Simulation summary

Crystal  Symmetry  System  Theory  Remark  Result  measured
hexagonal CdS  -  +1% [0001] uniaxial strain  LC-ωPBE  -  theoretical minimum direct band gap 7.023 eV  unstrained CdS (P63mc): band gap 2.42 eV (bulk)
Ba2Bi2O2S3  C2/m  ε_biax = -2.25% in the (100) plane, all other strains zero  r2SCAN0  -  theoretical minimum direct band gap 3.232 eV  -
SrGeSO6  P312  -  HSE06  -  theoretical minimum direct band gap 5.874 eV  -
YSc3O8  Cm  -  HSE06  -  theoretical minimum direct band gap 5.571 eV  -
Hg3BeSeTe3  Pmm2  -  r2SCAN+SOC  doubtful: the gap is so narrow that the bands may be crossed or inverted  theoretical minimum direct band gap 0.019 eV  -
Sc2InGaN4  P4mm  -  GGA-PBEsol  -  theoretical minimum direct band gap 0.436 eV  -
Mg3ZnSi2O8  Cm  uniaxial [001] strain of +3%, laterally clamped  RS-DDH  -  theoretical minimum direct band gap 6.668 eV  -
BaMn2Bi2  I4/mmm  P = 2 GPa  HSE06  -  theoretical minimum direct band gap 0.770 eV; largest on-site spin moment 4.557 Bohr magnetons  BaMn2Bi2 (ThCr2Si2-type, I4/mmm) at ambient pressure: ordered moment 3.83 μB (single crystal, for Mn, 4 K, single-crystal neutron diffraction)
Li2In2Se3Te  C2  -  DD-PBE0  -  theoretical minimum direct band gap 2.553 eV  -
CaGa2S4  Cccm  -  DD-RSH-CAM  -  theoretical minimum direct band gap 4.637 eV  CaGa2S4 (orthorhombic, Fddd): band gap 4.2 eV
Ca3SiO  Imma  -2.4% uniaxial strain along [010]  HSE06  -  theoretical minimum direct band gap 0.376 eV; ΔE vs. the undeformed cell 4.854 meV atom⁻¹; uniaxial normal stress (compression negative) -3.182 GPa  unstrained Ca3SiO (Imma): band gap 0.87 eV (powder, diffuse reflectance)
KCaBiI6  P312  +0.8% (0001) biaxial strain  DD-RSH-CAM  -  theoretical minimum direct band gap 4.569 eV  -
CsAgTe  P-6m2  -  ωB97X  -  theoretical minimum direct band gap 5.421 eV  -
Rb2NaInI4  P2/m  -  SCAN+rVV10  -  theoretical minimum direct band gap 3.179 eV  -
Tl2ZrBr5I  I4mm  -  evGW@r2SCAN  -  theoretical minimum direct band gap 5.093 eV  -
Cu2GeS2Te  Imm2  P = 12 GPa  r2SCANh  -  theoretical minimum direct band gap 1.527 eV  -